Q: What does GGA-PBEsol give for tetragonal PtNi4Cu4 (I4/mmm)?
A: The E_form is -0.01 eV/atom.

Q: What does MS1 give for rhombohedral perovskite lanthanum cobaltite (remark: doubtful: it includes the strain energy of another functional's geometry)?
A: The E_form is -2.57 eV/atom.
Experiment gives it a formation enthalpy of -1232 kJ/mol (powder, 298.15 K, acid solution calorimetry).

Task: estimate the WC result for trigonal RhGe4 (P3_121) (remark: doubtful: it includes the strain energy of another functional's geometry).
Answer: E_form -0.22 eV/atom

Task: estimate the r2SCAN+SOC result for rhombohedral ScInSe2 (R3m) (remark: doubtful: it includes the strain energy of another functional's geometry).
Answer: E_form -1.36 eV/atom

Task: estimate the WC result for orthorhombic ScSn2Ge (Cmcm) (remark: doubtful: it includes the strain energy of another functional's geometry).
Answer: E_form -0.32 eV/atom

Task: estimate the r2SCAN+D4+SOC result for orthorhombic RbLiCl2 (Cmcm) (remark: doubtful: it includes the strain energy of another functional's geometry).
Answer: E_form -2.19 eV/atom

Task: estimate the GGA-PBEsol result for Mn2Sn3Pb (Fmm2).
Answer: E_form 0.05 eV/atom

Task: estimate the MACE-MPA-0 (machine-learned potential) result for cubic neptunium monoselenide (Fm-3m).
Answer: E_form -1.08 eV/atom

Q: What does HSE06 give for rhombohedral KRhF6 (R-3)?
A: The E_form is -1.92 eV/atom.

Q: What does r2SCAN+D3(BJ)-ATM+SOC give for Ti6AuAs2 (P-62m) (remark: doubtful: it includes the strain energy of another functional's geometry)?
A: The E_form is -0.73 eV/atom.

Task: estimate the r²SCAN result for hexagonal Ba2AgAuAs2 (P-6m2).
Answer: E_form -1.02 eV/atom

Q: What does BEEF-vdW give for orthorhombic CaYRhGa (Amm2) (remark: doubtful: it includes the strain energy of another functional's geometry)?
A: The E_form is -0.61 eV/atom.

Q: What does LDA give for VTeI (P21/m) (remark: doubtful: it includes the strain energy of another functional's geometry)?
A: The E_form is -0.49 eV/atom.

Q: What does r2SCAN+rVV10 give for BaReF6 (R-3m)?
A: The E_form is -3.14 eV/atom.

Task: estimate the HSE06 result for orthorhombic Cu2ZnAl2 (Pmmn) (remark: doubtful: it includes the strain energy of another functional's geometry).
Answer: E_form -0.15 eV/atom

Task: estimate the r²SCAN result for Hf3Co4Si4 (Immm).
Answer: E_form -0.76 eV/atom

Q: What does MACE-MPA-0 (machine-learned potential) give for trigonal Nb4W2Mo3 (P-3m1)?
A: The E_form is -0.08 eV/atom.

Q: What does r2SCAN+D4 give for rhombohedral In2S2Se (R-3m)?
A: The E_form is -0.74 eV/atom.

Task: estimate the GGA-PBEsol result for trigonal Cs2CeBr6 (P-3m1).
Answer: E_form -1.90 eV/atom

Q: What does r2SCAN+D3(BJ)-ATM give for tetragonal NbPd8 (I4/mmm) (remark: doubtful: it includes the strain energy of another functional's geometry)?
A: The E_form is -0.31 eV/atom.

Task: estimate the r2SCAN+rVV10 result for monoclinic CoPtIr2Ge2Si6 (Pm).
Answer: E_form -0.38 eV/atom

Task: estimate the MACE-MPA-0 (machine-learned potential) result for monoclinic neodymium metaborate (C2/c).
Answer: E_form -2.91 eV/atom

Q: What does GGA-PBEsol give for monoclinic Cd2Zn3SSe4 (C2)?
A: The E_form is -0.65 eV/atom.

Q: What does vdW-DF-cx give for tetragonal LaCoBC (P4/nmm) (remark: doubtful: it includes the strain energy of another functional's geometry)?
A: The E_form is -0.26 eV/atom.

Task: estimate the r²SCAN result for monoclinic Y4Hf2AsP5 (C2/m).
Answer: E_form -1.71 eV/atom

Task: estimate the vdW-DF3-opt2 result for tetragonal Mg2La2Sb2N (I4/mmm) (remark: doubtful: it includes the strain energy of another functional's geometry).
Answer: E_form -1.07 eV/atom

Task: estimate the rVV10 result for a 2D slab of monoclinic CrSeI (P2_1/m) (1 layer).
Answer: E_form -0.51 eV/atom

Q: What does HSE06 give for Mo2RuTe4 (P-1) (remark: doubtful: it includes the strain energy of another functional's geometry)?
A: The E_form is -0.42 eV/atom.

Q: What does PET-OMat-S (machine-learned potential) give for cubic Fe5Ge3 (Im-3m)?
A: The E_form is -0.03 eV/atom.

Q: What does GGA-PBEsol give for monoclinic CdHg3Sn2Si2P8 (C2)?
A: The E_form is -0.02 eV/atom.

Q: What does r2SCAN+D3(BJ) give for monoclinic Sc8Se6TeS5 (P2/m)?
A: The E_form is -1.97 eV/atom.

Task: estimate the PET-OMAD-S (machine-learned potential) result for orthorhombic Ba2GaSe (Cmcm).
Answer: E_form -1.17 eV/atom